First-principles data

Calculations on HgS (P6_3mc) (under biaxial strain of +0.75% in the (0001) plane) with PBEsol (remark: without LO-TO splitting) yield a highest zone-center phonon frequency of 281 cm-1. Experimentally, unstrained HgS (cinnabar, P3121) has a highest zone-centre phonon of 347.6 cm⁻¹ (powder, Raman spectroscopy).

With HSE06@PBE, we obtain for Zn2MgO3 (P3m1) (ordered, space group P3m1, 33% unlike pairs) a calculated smallest direct gap of 3.088 eV. Experiment gives Zn2MgO3 (alloy, P63mc) a band gap of 3.99 eV (film, optical transmission).